Formula & Space group & Case & Method & Result & expt. \\
\hline
FePtPdTe6 & P312 & - & MACE-MPA-0 (machine-learned potential) & elastic constant C44 12.65 GPa; Poisson's ratio (Hill average) 0.321; longitudinal speed of sound in a polycrystal 2.859 km/s; transverse speed of sound in a polycrystal 1.468 km/s; elastic Debye temperature 166.0 K & - \\
vanadium monophosphide (VP) & I41md & - & r2SCAN meta-GGA & elastic constant C44 125.3 GPa; Poisson's ratio (Hill average) 0.236; longitudinal speed of sound in a polycrystal 8.181 km/s; transverse speed of sound in a polycrystal 4.807 km/s; elastic Debye temperature 671.6 K & - \\
UPS & I4/mmm & - & MACE-MPA-0 (machine-learned potential) & elastic constant C44 70.35 GPa; Poisson's ratio (Hill average) 0.253; longitudinal speed of sound in a polycrystal 4.852 km/s; transverse speed of sound in a polycrystal 2.790 km/s; elastic Debye temperature 349.2 K & UPS (P4/nmm): Debye temperature = 267 K (single crystal, calorimetric, low-temperature heat capacity) \\
Cr3ZrHf2N6 & P-62m & - & PET-OMat-S (machine-learned potential) & elastic constant C44 156.1 GPa; Poisson's ratio (Hill average) 0.280; longitudinal speed of sound in a polycrystal 7.217 km/s; transverse speed of sound in a polycrystal 3.987 km/s; elastic Debye temperature 615.8 K & - \\
Hf4Ta4TeSe3 & I4mm & - & rVV10 & elastic constant C44 24.63 GPa; Poisson's ratio (Hill average) 0.228; longitudinal speed of sound in a polycrystal 3.143 km/s; transverse speed of sound in a polycrystal 1.865 km/s; elastic Debye temperature 220.6 K & - \\
CuFe3O & Pm-3m & - & DFT (PBEsol) & elastic constant C44 63.05 GPa; largest spin moment on one atom 2.265 μB; Poisson's ratio (Hill average) 0.318; longitudinal speed of sound in a polycrystal 6.355 km/s; transverse speed of sound in a polycrystal 3.284 km/s; elastic Debye temperature 497.9 K & - \\
CaAl2As2 & R-3m & - & PET-OMat-S (machine-learned potential) & elastic constant C44 37.41 GPa; Poisson's ratio (Hill average) 0.218; longitudinal speed of sound in a polycrystal 5.675 km/s; transverse speed of sound in a polycrystal 3.409 km/s; elastic Debye temperature 390.9 K & - \\
GaAuHf & P-62m & on the lattice of HfRhGa & MACE-MPA-0 (machine-learned potential) & elastic constant C44 104.0 GPa; Poisson's ratio (Hill average) 0.366; longitudinal speed of sound in a polycrystal 4.639 km/s; transverse speed of sound in a polycrystal 2.130 km/s; elastic Debye temperature 279.3 K & - \\
AlW2V3 & P4/mmm & - & PET-OMat-S (machine-learned potential) & elastic constant C44 68.06 GPa; Poisson's ratio (Hill average) 0.324; longitudinal speed of sound in a polycrystal 5.312 km/s; transverse speed of sound in a polycrystal 2.708 km/s; elastic Debye temperature 369.1 K & - \\
Sn3Ni12Cr & P4/mmm & - & SevenNet-l3i5 (machine-learned potential) & elastic constant C44 75.38 GPa; Poisson's ratio (Hill average) 0.346; longitudinal speed of sound in a polycrystal 5.290 km/s; transverse speed of sound in a polycrystal 2.567 km/s; elastic Debye temperature 370.3 K & - \\
HgCd6Te7 & I-4m2 & - & Stillinger-Weber (force field) & elastic constant C44 22.51 GPa; Poisson's ratio (Hill average) 0.305; longitudinal speed of sound in a polycrystal 3.317 km/s; transverse speed of sound in a polycrystal 1.757 km/s; elastic Debye temperature 180.6 K & - \\
Ga4B3N7 & R3 & - & MACE-MPA-0 (machine-learned potential) & elastic constant C44 114.4 GPa; Poisson's ratio (Hill average) 0.254; Vickers hardness (empirical estimate) 19.25 GPa; longitudinal speed of sound in a polycrystal 8.360 km/s; transverse speed of sound in a polycrystal 4.802 km/s; elastic Debye temperature 769.6 K & - \\